1. rhombohedral NaMoO2 (No. 166), under biaxial strain of -1.2% in the (0001) plane: DFT (PBE) calculated Eg 0.00 eV
2. brizziite (NaSbO3): PET-OMAD-S (machine-learned potential) (remark: without LO-TO splitting) highest Γ-point phonon frequency 624 cm^-1
3. rhombohedral SrCd3O4 (No. 166): DFT (PBE) E_form -1.65 eV per atom
4. SrSbSe3 (R-3): PBE+D3 average electron effective mass 0.77 mₑ
5. orthorhombic TeMoSe6 (No. 25): DFT (PBE) (remark: without LO-TO splitting) highest Γ-point phonon frequency 393 cm^-1
6. AlSb (F-43m), +1% uniaxial strain along [111]: MACE-MPA-0 (machine-learned potential) strain energy per atom 0.746 meV per atom, tension-positive uniaxial stress 0.800 GPa
7. cubic LaAlO3 (No. 221): DFT (PBE) V/N 11.1 Å3/atom [expt.: volume = 11.11 Å³/atom (diffraction)]
8. NbWTi2O8 (Pm), -1% biaxial strain in the (001) plane: DFT-LDA V/N 10.5 Å3/atom
9. tetragonal ordered Hf0.5Ti0.5O2 (No. 119): DFT (PBEsol) cell parameter a 3.878 angstrom, length of lattice vector c 10.03 angstrom, ρ 6.396 g/cm³, avg. NN distance rNN 1.978 angstrom [expt.: Hf0.5Ti0.5O2 (Pbcn): density = 7.21 g/cm³]
10. trigonal YScInN3 (No. 156), under uniaxial strain of -3% in the [0001] direction, other dimensions fixed: GW (G0W0@PBE) calculated minimum direct band gap 2.941 eV
11. tetragonal InRuSn4 (No. 140): SevenNet-l3i5 (machine-learned potential) modulus of rigidity (Hill average) 12.82 GPa, VRH Young's modulus 35.68 GPa, stiffness matrix element C11 72.04 GPa, stiffness matrix element C12 42.89 GPa, stiffness matrix element C13 47.81 GPa, stiffness matrix element C33 76.30 GPa
12. monoclinic Be2ZnCdO4 (No. 6), under uniaxial strain of -1.5% in the [100] direction, other dimensions fixed: DFT (PBEsol) (remark: doubtful) mh* (harmonic average over directions) 1.035 mₑ
13. tetragonal Pb2TiSnO6 (No. 123): MACE-MPA-0 (machine-learned potential) bulk elastic modulus 161 GPa
14. HfTi2W3N6 (P3m1): DFT (r2SCAN) cell parameter a 2.890 angstrom, length of lattice vector c 16.96 angstrom, ρ 12.31 g/cm³, avg. NN distance rNN 2.174 angstrom, smallest first-neighbour distance of tungsten 2.191 angstrom, longest W–X distance (X = first-shell neighbor) 2.211 angstrom
15. orthorhombic Ti2Sn3O10 (No. 65), +3% [001]/[010] shear strain: DFT (PBE) calculated minimum direct band gap 1.648 eV
16. MgZn7O8 (Pm): DFT (PBEsol) calculated Eg 0.87 eV
17. cubic RuCoAl2 (No. 225): DFT (r2SCAN) VRH Poisson's ratio 0.242, isotropic aggregate VP 7.271 km/s, vt (polycrystal) 4.240 km/s, θD from the mean sound velocity 606.1 K
18. tetragonal Ni8PI (No. 81), lattice fixed to that of Pd8PI: DFT (r2SCAN) near-Fermi-level density of states (DOS, window half-width ≈ 0.2 eV) 0.947 states/eV per atom, spin polarisation in the vicinity of the Fermi level -75.38 %, largest atomic spin magnetic moment 0.704 μ_B
19. orthorhombic ordered SnS1.5Se0.5 (No. 26), uniaxial [010] strain of +1%: SevenNet-0+D3(BJ) (machine-learned potential) strain energy per atom 0.592 meV per atom, tension-positive uniaxial stress 0.812 GPa
20. tetragonal K2TaNbO6 (No. 123): SevenNet-0 (machine-learned potential) V/N 13.2 Å3/atom
21. monoclinic ordered SnS0.25Se0.75 (No. 6): rev-vdW-DF2 ρ 5.786 g/cm³, avg. NN distance rNN 2.737 angstrom, cell parameter a 4.420 angstrom, cell parameter along the b axis 4.161 angstrom, length of lattice vector c 11.61 angstrom, ∠(a, c) of the conventional cell 90.00 deg
22. monoclinic Pt3NiGe2Si2 (No. 6), under biaxial strain of +3% in the (100) plane: DFT (PBEsol) V/N 15.3 Å3/atom
23. sphalerite ZnTe: DFT (PBEsol) modulus of rigidity (Hill average) 24.46 GPa, VRH Young's modulus 63.22 GPa, stiffness matrix element C11 71.98 GPa, stiffness matrix element C12 40.24 GPa, stiffness matrix element C44 32.68 GPa [expt.: shear modulus = 23.5 GPa, Young's modulus = 61.1 GPa, C11 = 71.34 GPa (cubic, single crystal, 298 K), C12 = 40.7 GPa (300 K), C44 = 30.8 GPa (cubic)]
24. monoclinic Al3B5N8 (No. 8), uniaxial [100] strain of +2%: GLLB-SC (remark: doubtful) mh* (harmonic average over directions) 0.728 mₑ
25. InGa2AlAs4 (R3m), -2% uniaxial strain along [0001]: DFT (PBE) cell parameter a 4.155 angstrom, length of lattice vector c 39.83 angstrom, ρ 4.859 g/cm³, avg. NN distance rNN 2.484 angstrom, smallest first-neighbour distance of aluminum 2.443 angstrom, longest Al–X distance (X = first-shell neighbor) 2.510 angstrom
26. tetragonal Pb2ZrTiO6 (No. 87): DFT-LDA V/N 12.6 Å3/atom
27. tetragonal SrPbHf2O6 (No. 125): mBJ mh* (harmonic average over directions) 1.335 mₑ
28. trigonal ordered WS1.5Te0.5 (No. 156), uniaxial [1-100] strain of -0.5%: rev-vdW-DF2 cell parameter a 3.244 angstrom, length of lattice vector c 12.83 angstrom, ρ 8.375 g/cm³, avg. NN distance rNN 2.473 angstrom, smallest first-neighbour distance of tellurium 2.714 angstrom, longest Te–X distance (X = first-shell neighbor) 2.717 angstrom
29. orthorhombic KNaNiF4 (No. 42), under biaxial strain of -1.5% in the (001) plane: DFT (PBE) largest atomic spin magnetic moment 1.576 μ_B, strain energy per atom 2.850 meV per atom, half-trace of the in-plane stress tensor (compression negative) -1.786 GPa
30. trigonal GaAlBN3 (No. 156), pressure: 6 GPa: DFT (PBEsol) average electron effective mass 0.39 mₑ
31. cubic GeTe (Fm-3m): DFT (PBE) E_form -0.08 eV per atom [expt.: GeTe (R3m): formation enthalpy = -49.6 kJ/mol, or -0.257 eV per atom (at 298 K)]
32. tetragonal ordered Hf0.5Zr0.5O2 (No. 115), +2.25% [110]/[001] shear strain: DFT (PBE) strain energy per atom 0.023 meV per atom, shear stress τ 0.061 GPa